First-principles data

1. KPb2ScCl8 (space group P2/m): r2SCAN+rVV10 volume 29.7 Å³/atom
2. BaPt2In (space group R-3m): r²SCAN volume 25.9 Å³/atom
3. TlCdAsBr6 (space group P312): r2SCAN+rVV10 volume 33.1 Å³/atom
4. MgIn4S7 (space group P-3m1): r2SCAN+rVV10 volume 21.7 Å³/atom
5. Na2Mn2USe6 (space group C2/m): r2SCAN+rVV10 volume 24.3 Å³/atom
6. Sr3CoMn2O9 (space group C2/m): r2SCAN+U volume 11.3 Å³/atom
7. Tl3NpBr7 (space group Cm): r2SCAN+rVV10 volume 33.7 Å³/atom
8. V2RhGa (space group Pmmn): r²SCAN volume 13.7 Å³/atom
9. C14H14O3 (space group P21): r2SCAN+rVV10 volume 9.1 Å³/atom
10. MoMnCo21B6 (space group F-43m): r²SCAN volume 9.7 Å³/atom
11. ordered Sr0.5Ca0.5IBr (space group C2/m): r2SCAN+rVV10 volume 39.2 Å³/atom
12. RbPdCr2O8 (space group P-3): r²SCAN volume 15.1 Å³/atom
13. CaRh2Zn3 (space group P6/mmm): r²SCAN volume 16.9 Å³/atom
14. BaLa4Au5 (space group P4/mmm): r²SCAN volume 27.8 Å³/atom
15. CaMgIn3 (space group I-4m2): r²SCAN volume 26.7 Å³/atom
16. Ru2NbAl (space group P4/mmm): r²SCAN volume 14.5 Å³/atom; vs expt.: Ru2NbAl (Fm-3m): volume 14.43 Å³/atom (diffraction)
17. ZrRhAg2 (space group I4/mmm): r²SCAN volume 17.0 Å³/atom
18. Sr4Fe3RuO12 (space group P4/mmm): r2SCAN+U volume 11.8 Å³/atom
19. YNiCuZn (space group R3m): r²SCAN volume 16.9 Å³/atom
20. Ag2AlCr2S6 (space group C2/m): r²SCAN volume 20.3 Å³/atom
21. BaCe2AgS5 (space group I4/mcm): r²SCAN volume 23.9 Å³/atom
22. (C4H8N10)Cl2·2H2O (space group P-1): r2SCAN+rVV10 volume 9.7 Å³/atom; vs expt.: volume 9.98 Å³/atom (93 K, diffraction)
23. C14H16CoN6O4S2 (space group P-1): r2SCAN+rVV10 volume 10.3 Å³/atom; vs expt.: volume 10.72 Å³/atom (100 K, diffraction)
24. Mg7Pd2Zn (space group P3m1): r²SCAN volume 20.0 Å³/atom
25. YMg2Co (space group Cmcm): r²SCAN volume 21.1 Å³/atom
26. Ra3Ir(CN)3 (space group P63/m): r²SCAN volume 23.2 Å³/atom
27. CsGa3(SeO3)2F6 (space group P63mc): r²SCAN volume 14.9 Å³/atom; vs expt.: volume 14.75 Å³/atom (273 K, diffraction)
28. Sc2HfRu3 (space group P4/mmm): r²SCAN volume 16.5 Å³/atom
29. Y2Co2GeC (space group Immm): r²SCAN volume 16.9 Å³/atom
30. Ca2RhBi2 (space group C2/m): r2SCAN+rVV10 volume 26.6 Å³/atom
31. MgPt6Ga (space group P4/mmm): r²SCAN volume 15.0 Å³/atom
32. hambergite (Be2(BO3)(OH)): r²SCAN volume 8.2 Å³/atom; vs expt.: volume 8.26 Å³/atom (diffraction)